Task: estimate the r²SCAN, for the best-conducting or the mean polarisation result for Cu15Si4-type Li15Ge4 (remark: above a zero of ε1 at 0.50 eV that is too damped to count).
Answer: energy of the lowest plasmon for the best-conducting or the mean polarisation 12.21 eV

Q: What does r²SCAN+rVV10 give for calcium iridium phosphide (CaIr2P2) (space group P3221)?
A: The density-of-states mass of the electrons is 4.19 mₑ, the electron mass in the lightest direction is 0.84 mₑ, the electron mass in the heaviest direction is 1.19 mₑ, the electrons' distance to the next band at their edge is 0.41 eV, the density-of-states mass of the holes is 2.88 mₑ and the hole mass in the lightest direction is 0.60 mₑ.

Task: estimate the r2SCAN result for CdTiO3 (cadmium titanate) (space group R3c).
Answer: volume 11.3 Å³/atom
Experimentally, CdTiO3 (Pna21) has a volume of 11.03 Å³/atom (diffraction).

Q: What does r2SCAN give for inverse perovskite strontium lithium hydride (space group Pm-3m)?
A: The formation energy is -0.61 eV/atom.

Q: What does optB86b-vdW give for MoOBr2 (molybdenum oxydibromide) (space group C2/m)?
A: The formation energy is -1.16 eV/atom.

Q: What does r2SCAN give for nickel gallium aluminum silicide (Ni2GaAl2Si) (space group P-4m2)?
A: The formation energy is -0.46 eV/atom.

Q: What does a learned potential, on a structure that the potential relaxed and DFT didn't give for Na2LuSiO4F (space group Pbcn)?
A: The volume by a learned potential, on a structure that it relaxed and DFT didn't is 12.99 Å³ per atom, the formation energy by a learned potential, on a structure that it relaxed and DFT didn't is -3.188 eV per atom and the energy above rivals by a learned potential, on a structure that it relaxed and DFT didn't is 75 meV per atom.

Q: What does r2SCAN give for lithium manganese antimonide (LiMnSb) (space group R-3m)?
A: The largest atomic moment is 4.26 μB, the magnetisation is 0.00 T and the lead of parallel spins over the best other order is -226 meV per magnetic atom.

Q: What does r²SCAN+rVV10 give for NdY2O3Br3 (space group P-3m1)?
A: The formation energy is -3.20 eV/atom.

Task: estimate the a constant relaxation time in r²SCAN with spin-orbit coupling result for Bi2TeCl (space group R-3m) (temperature: 300).
Answer: Seebeck coefficient without doping at 300 K -64 μV/K

Q: What does PBEsol give for LaCdGa intermetallic (space group P63mc)?
A: The net magnetic moment is 0.00 μB/atom.

Q: What does r2SCAN give for titanium niobium sulfide (TiNbS2) (space group P-6m2)?
A: The phonon-limited resistivity at 300 K along the best direction in r2SCAN is 15.50 μΩ cm, the ratio of the highest to the lowest resistivity by direction in r2SCAN is 1.42, the phonon-limited resistivity at 77 K by Ziman's formula in r2SCAN is 1.75 μΩ cm, the rise of the phonon-limited resistivity with temperature at 300 K in r2SCAN is 0.40 % per K, the Drude lifetime of the electrons at 300 K in r2SCAN is 12.8 fs and the plasma energy in r2SCAN is 4.45 eV.

Task: estimate the r2SCAN result for MgAuGe (space group F-43m).
Answer: formation energy -0.36 eV/atom

Task: estimate the r²SCAN+D4 result for ScTeI (space group Pmmn).
Answer: mean electron effective mass 1.07 m_e

Task: estimate the r²SCAN+U result for sodium manganese oxide (NaMn2O4) (space group P2/m).
Answer: calculated least direct gap 1.65 eV

Task: estimate the r²SCAN, of the electrons alone, at long wavelengths result for B1 cesium fluoride.
Answer: refractive index 1.508 and birefringence 0.000
Measurements on it find a refractive index of 1.478 (cubic, at 589 nm, 298 K).

Task: estimate the a learned potential, Reuss's bound at 300 K, on a structure that the potential relaxed and DFT didn't result for HoPd2Pb intermetallic (space group Fm-3m).
Answer: Reuss bulk modulus at 300 K by a learned potential 109.2 GPa

Q: What does strained cells' levels (r²SCAN, without spin-orbit coupling) give for PdPtSeBr2 (space group Cm) (temperature: 300, bands: hse06, carriers: electrons, doping: 19)?
A: The electrons' deformation potential is 1.1 eV.

Task: estimate the r2SCAN result for Cu3In3Se4Br4 (space group P-4).
Answer: electronic permittivity by r2SCAN 6.93

Task: estimate the r2SCAN result for Cs2KBi intermetallic (space group F-43m).
Answer: formation energy -0.51 eV/atom

Q: What does r²SCAN+rVV10 give for LiAlH4 (lithium aluminum hydride) (space group I-4)?
A: The net magnetic moment is 0.00 μB/atom.

Q: What does DD-r²SCANH with spin-orbit coupling give for Rb2TaO3(OH) (space group Cm)?
A: The calculated band gap is 5.18 eV.

Q: What does r2SCAN give for AcB2C2 (space group I4/mcm)?
A: The density is 7.26 g/cm³, the energy above competing phases is -47 meV/atom, the cohesive energy is 6.65 eV/atom and the states at Fermi level is 0.14 per eV per atom.

Task: estimate the r2SCAN result for Hf3GeO8 (space group P1).
Answer: volume 11.1 Å³/atom

Task: estimate the r2SCAN result for scandium gallium fluoride (Sc2GaF9) (space group P-3m1).
Answer: electronic permittivity 2.10, lowest optical vibration 60 cm⁻¹, highest vibration at Γ, with the longitudinal shift 686 cm⁻¹, largest principal refractive index 1.45 and largest principal Born charge of Sc 3.82 e

Task: estimate the r2SCAN result for LiOH (lithium hydroxide) (space group P4/nmm).
Answer: density 1.51 g/cm³ and cohesive energy 3.89 eV/atom
In the lab, it shows a density of 1.46 g/cm³ (293 K) and a cohesive energy of 1111.1 kJ/mol (298 K).

Q: What does HSE06 give for beta-magnesium hydride (space group Pa-3)?
A: The calculated band gap is 3.60 eV.

Task: estimate the r²SCAN+rVV10 result for Cd5Te4Cl2 (space group C2/c).
Answer: formation energy -0.75 eV/atom

Q: What does r²SCAN with spin-orbit coupling give for rubidium lead oxide (Rb2Pb2O3) (space group R-3m)?
A: The spin splitting at the valence edge in r2SCAN is 0.000 meV, the Rashba coefficient of the valence edge in r2SCAN is 0.00 eV Å, the spin splitting at the conduction edge in r2SCAN is 0.000 meV, the Rashba coefficient of the conduction edge in r2SCAN is 0.00 eV Å and the valley splitting of the valence edge in r2SCAN is 0.000 meV.

Task: estimate the r²SCAN, from the optical spectrum result for κ-Co3AlC.
Answer: plasma energy of the free electrons 3.82 eV

Task: estimate the r2SCAN result for Li5La2Y intermetallic (space group P4/mmm).
Answer: volume 27.3 Å³/atom

Q: What does PBEsol, quasi-harmonic to first order give for lanthanum ytterbium antimonide (La2Yb2Sb3) (space group I213)?
A: The mean linear thermal expansion at 300 K by PBEsol is 13.9 10⁻⁶/K, the mean linear thermal expansion from 300 to 1000 K by PBEsol is 14.3 10⁻⁶/K, the mean Grüneisen parameter at 300 K by PBEsol is 1.47 and the thermal pressure coefficient at 300 K by PBEsol is 2.07 MPa/K.